Simulation summary

- TaNiH (space group Amm2): GGA-PBEsol formation energy -0.10 eV per atom
- Se4SnZr (space group C2/m), +2% uniaxial strain along [001]: r2SCAN+D3(BJ) calculated band gap 0.00 eV
- AlAs2In6N5 (space group R3m): revPBE density of states within about 0.4 eV of the Fermi level 0.159 states/eV per atom
- CoFe (space group Cmm2), +3% biaxial strain in the (010) plane: GGA-PBEsol lattice constant a 2.867 Å, lattice constant b 3.867 Å, lattice constant c 12.18 Å, density 8.469 g/cm³, mean distance to the nearest neighbour 2.407 Å, shortest distance from Co to its first shell of neighbours 2.407 Å [observed: unstrained CoFe (phase not stated): density = 8031 kg/m³]
- COSc2 (space group R-3m): GGA-PBE volume 12.1 Å³ per atom
- anti-K2NiF4-type As2Ca4O: MACE-MPA-0 (machine-learned potential) volume 23.3 Å³ per atom
- BaBi2Sb2Sr (space group Cm), on the lattice of BaCaBi2Sb2: r2SCAN+D3(BJ) density of states within about 0.2 eV of the Fermi level 0.460 states/eV per atom
- Fe6In3LiSb3 (space group P-6m2): GGA-PBEsol density 8.306 g/cm³, mean distance to the nearest neighbour 2.636 Å, lattice constant a 5.308 Å, lattice constant c 8.619 Å, mean distance from the Fe site to its 10 nearest neighbours 2.658 Å
- Ca3Sn2O7 (space group Cmcm): r²SCAN hole mass (harmonic mean over directions) 1.837 m_e
- YIr (space group Pm-3m), on the lattice of LuIr: GGA-PBEsol elastic constant C44 76.05 GPa
- NbO4Ru (space group Cmmm): MACE-MPA-0 (machine-learned potential) bulk modulus 203 GPa
- rock-salt LaN (space group Fm-3m): GGA-PBEsol longitudinal speed of sound in a polycrystal 5.623 km/s, transverse speed of sound in a polycrystal 3.141 km/s, elastic Debye temperature 396.6 K [observed: Debye temperature = 300 K (B1, calorimetric, computed per mole of metal atoms only, low-temperature specific heat)]
- BN (space group Fmm2): r2SCAN+rVV10 volume 8.9 Å³ per atom [observed: BN (F-43m): volume = 5.91 Å³/atom (diffraction)]
- HfO6Sr2Ti (space group I4/m): MACE-MPA-0 (machine-learned potential) (remark: without LO-TO splitting) highest zone-center phonon frequency 795 cm⁻¹
- elpasolite Cs2NaYF6 (space group Fm-3m): RPBE volume 20.9 Å³ per atom
- SSeTe2Zn4 (space group P-42m): r²SCAN formation energy -0.69 eV per atom
- C5Si3Ti2 (space group P3m1), +1% uniaxial strain along [0001]: GGA-PBEsol (remark: without LO-TO splitting) highest zone-center phonon frequency 840 cm⁻¹
- HgTe2Zn (space group P-4m2), -4.5% uniaxial strain along [001], other dimensions held: PET-OMat-S (machine-learned potential) (remark: without LO-TO splitting) highest zone-center phonon frequency 172 cm⁻¹
- CO4Si (space group R-3m): MACE-MPA-0 (machine-learned potential) volume 13.5 Å³ per atom
- AsIn6P5 (space group C222), +2.4% biaxial strain in the (001) plane: r2SCAN+D3(BJ) calculated band gap 0.59 eV
- GaZn (space group P-6m2): GGA-PBEsol volume 16.2 Å³ per atom
- Fe5Ni2Pd2Pt (space group P4mm): LDA (remark: doubtful: it includes the strain energy of another functional's geometry) formation energy 0.03 eV per atom
- mu-Co7Nb6: LDA net magnetic moment 0.00 μB per atom
- Bi2Se3 (space group R-3m): LDA density of states within about 0.2 eV of the Fermi level 0.266 states/eV per atom
- O2Ti (space group P3121): GGA-PBE density 2.201 g/cm³, mean distance to the nearest neighbour 1.819 Å, lattice constant a 5.749 Å, lattice constant c 6.316 Å, mean distance from the Ti site to its 4 nearest neighbours 1.819 Å [observed: O2Ti (phase not stated): density = 4 g/cm³]
- NbO6Pb2Sc (space group Amm2), -1.5% biaxial strain in the (100) plane: MACE-MPA-0 (machine-learned potential) volume 14.3 Å³ per atom
- CLaLuO (space group R3m): GGA-PBEsol formation energy -1.60 eV per atom
- GeHf4Si3 (space group P2/m), at 10 GPa: LAK calculated band gap 0.00 eV
- cuprite (Cu2O), -1.5% biaxial strain in the (001) plane: BLYP calculated band gap 0.48 eV [observed: unstrained Cu2O (Pn-3m): band gap = 2.1 eV (direct)]
- BiCa6N2Si (space group Fm-3m): r²SCAN density 3.719 g/cm³, mean distance to the nearest neighbour 2.616 Å, lattice constant a 9.665 Å, mean distance from the Bi site to its 12 nearest neighbours 3.417 Å
- rutile O2V (space group P42/mnm), -2.4% uniaxial strain along [001]: LDA net magnetic moment 0.26 μB per atom
- Zr2V (space group P-6m2): GGA-PBEsol volume 19.2 Å³ per atom